First-principles data

| Compound | Symmetry | Theory | Remark | Result | lab value |
|---|---|---|---|---|---|
| HgBr2 | #164 | r2SCAN+rVV10 | - | theoretical density 6.80 g cm⁻³; energy relative to competing phases 19 meV atom⁻¹; cohesive energy 1.76 eV/atom | HgBr2 (Cmc21): cohesive energy 109.1 kcal/mol, or 1.577 eV per atom (298 K); HgBr2 (rhombic, Cmc21): density 6.109 g/cm³ (298 K) |
| MnAuF5 | #2 | r2SCAN+U | - | theoretical density 5.58 g cm⁻³; electronic DOS g(EF) 0.141 per eV per atom | - |
| KCu2Se2 | #139 | r2SCAN+rVV10 | - | average volume per atom 20.9 Å3/atom | KCu2Se2 (Fmmm): volume 21.91 Å³/atom (diffraction) |
| MnFeAs2 | #12 | r2SCAN | - | maximum local magnetic moment 3.63 Bohr magnetons; μ_0M_s 1.04 T; modulus of the electron spin polarization P(EF) 22 %; ferromagnetic stabilization energy relative to the lowest competing magnetic order 9 meV per magnetic atom | - |
| Sr5TlAl5 | #187 | r2SCAN | - | magnetic moment 0.00 μB per atom | - |
| NbNi3 | Pmmn | r2SCAN | - | shear modulus G 84 GPa; tensile modulus 225 GPa | - |
| AgPd2F6 | #136 | r2SCAN | - | formation enthalpy -1.38 eV/atom | - |
| TlSnSbSe3 | #173 | r2SCAN+rVV10 | - | magnetic moment 0.00 μB per atom | - |
| MnIr3Pt2Cu2 | P4/mmm | r2SCAN | - | average volume per atom 13.8 Å3/atom | - |
| LiFeF4 | #109 | PBE0 | - | magnetic moment 0.00 μB per atom | - |
| Na2MgSn | #194 | r2SCAN+rVV10 | - | theoretical density 2.88 g cm⁻³; energy relative to competing phases -35 meV atom⁻¹; cohesive energy 2.17 eV/atom | - |
| ThI2Cl2 | #109 | r2SCAN+rVV10 | - | average volume per atom 33.7 Å3/atom | - |
| In2TiBr6 | #128 | HSE06 | - | calculated smallest direct gap 1.78 eV | - |
| CoZnAl | #43 | r2SCAN | - | magnetic moment 0.00 μB per atom | - |
| CaAu2Ge2 | #139 | PBE | - | formation enthalpy -0.45 eV/atom | - |
| K2PtIrTe4 | P-3m1 | r2SCAN | - | magnetic moment 0.00 μB per atom | - |
| La6Pd7Bi6 | #21 | r2SCAN | - | formation enthalpy -1.02 eV/atom | - |
| Be2As2O7 | #65 | r2SCAN+rVV10 | - | average volume per atom 9.3 Å3/atom | - |
| Li2NdCd | #225 | r2SCAN | 4f moments left out | magnetic moment 0.00 μB per atom | - |
| PbTc2O6 | P4/mmm | the learned potential PET-MAD, at its own relaxed structure and not DFT's | - | V (MLIP-relaxed) 12.69 Å3/atom; formation energy from geometry optimization with a machine learning interatomic potential alone -1.495 eV/atom; distance to the convex hull for the structure optimised solely with a machine-learnt potential 61 meV atom⁻¹ | - |
| Ba2Co2O5 | C2/c | PBE+U | - | magnetic moment 0.00 μB per atom | - |
| Li3GaP2 | #72 | PBE | - | formation enthalpy -0.64 eV/atom | - |
| ClF2 | #2 | r2SCAN+rVV10 | - | theoretical density 2.48 g cm⁻³; cohesive energy 1.64 eV/atom | - |
| NaCl-type ScS | - | r2SCAN+rVV10 | - | magnetic moment 0.00 μB per atom | - |